DFT results

PBE run on Zr4CN3 (C2/m), (010) surface, 6.4 Å thick (remark: doubtful: it includes the strain energy of another functional's geometry) finished: surface energy per unit area = 2.62 J m-2
PBE0@PBE run on zinc-blende ZnS, (110) surface, 5.7 Å thick finished: electron affinity χ = 2.93 eV [measured: electron affinity 3.8 eV ((110) face, photoemission ionisation energy minus band gap)]
LDA run on HfS2, point defect I_S in a sheet, site fraction 1/24 (remark: doubtful) finished: electron work function = 5.23 eV
PBE run on Ga5AsSb4 (Imm2) finished: volume = 28.7 Å3/atom
B3LYP run on In2GaP3 (P3m1), (0001) biaxial strain ε = +0.5% (a {111} plane of the underlying cubic structure) finished: computed widest DOS gap near the Fermi level EF = 1.708 eV, computed E_LUMO − E_HOMO = 1.708 eV
PW91 run on Sn2STe (R-3m), (11-20) surface, 8.5 Å film finished: electron affinity χ = 3.86 eV
r²SCAN+D3(BJ) run on SnF4 (I4/mmm) finished: volume = 12.8 Å3/atom [measured: volume 13.01 Å³/atom (diffraction)]
PBEsol run on VNbO4 (Imm2), (100) surface, 4.0 Å film (remark: doubtful: it includes the strain energy of another functional's geometry) finished: surface energy per unit area = 0.49 J m-2
PBE+D3(BJ) run on In5Ga3Se5S3 (P1), point defect Va_Ga^{0} (site 1 of 3), 32-atom host supercell, chemical potentials taken from the elemental phases finished: defect formation enthalpy ΔHf = 2.61 eV
r²SCAN run on In4NP3 (R3m), (11-20) surface, 8.1 Å film finished: electron affinity χ = 4.45 eV
HSE06 run on pyrite-type ZnSe2 (Pa-3), (110) surface, 4.5 Å film finished: computed minimum direct band gap = 2.206 eV
PBEsol run on Suzuki phase Li6MgF8 finished: unit-cell edge length a = 8.162 Å